{"formula": "KBa4Ca(BO3)3Te", "sg": "I4/mcm", "xc": "r2SCAN", "density [g/cm³]": 4.59, "energy above competing phases [meV/atom]": 60, "cohesive energy [eV/atom]": 5.85}
{"formula": "orthorhombic CaSnO3", "case": "(010) facet", "xc": "band alignment in G0W0 (on r2SCAN's bands)", "remark": "from the mean of two faces 1.5 eV apart; about 1.4 eV more on a face of like energy", "ionisation energy by G0W0 [eV]": 7.33, "electron affinity by G0W0 at the most stable face [eV]": 2.46, "measured": "CaSnO3 (Pnma): ionisation energy = 8.207 eV (film, 17 nm, in situ UPS)"}
{"formula": "orthorhombic Bi2Se3", "sg": "Pnma", "xc": "r2SCAN+rVV10", "volume [Å³/atom]": 30.2, "measured": "volume = 28.11 Å³/atom (diffraction)"}
{"formula": "Sc2CO", "sg": "R-3m", "xc": "r2SCAN", "density [g/cm³]": 4.09, "energy above competing phases [meV/atom]": 20, "cohesive energy [eV/atom]": 6.75}
{"formula": "K5SnO3", "sg": "C2/m", "case": "(001) surface", "xc": "r2SCAN+rVV10", "surface energy [J/m2]": 0.14}
{"formula": "Sr4Bi2O", "sg": "I4/mmm", "case": "elements: metals", "xc": "r2SCAN", "energy of the cheapest swap of two unlike atoms [eV]": 6.49}
{"formula": "Cs2CaAt2I2", "sg": "I4/mmm", "xc": "HSE06", "theoretical band gap [eV]": 4.27}
{"formula": "Ca2PaN3", "sg": "C2/c", "xc": "r2SCAN", "shear modulus [GPa]": 80, "Young's modulus [GPa]": 199}
{"formula": "RbScO2", "sg": "I-42d", "xc": "r2SCAN", "shear modulus [GPa]": 19, "Young's modulus [GPa]": 50}
{"formula": "Ga2S3", "sg": "Imm2", "xc": "r2SCAN+rVV10", "hole mass in the lightest direction [mₑ]": 0.43, "hole mass in the heaviest direction [mₑ]": 21.02, "distance from the holes' edge to the other spin's [eV]": 0.00, "holes' distance to the next band at their edge [eV]": 0.10}
{"formula": "BaCa2O3", "sg": "P-3m1", "xc": "r2SCAN+U, scaled to measurement", "energy of Mn²⁺'s emission from r2SCAN+U [eV]": 1.84}
{"formula": "ZrZn2Al", "sg": "P4/mmm", "xc": "r2SCAN", "volume [Å³/atom]": 16.5}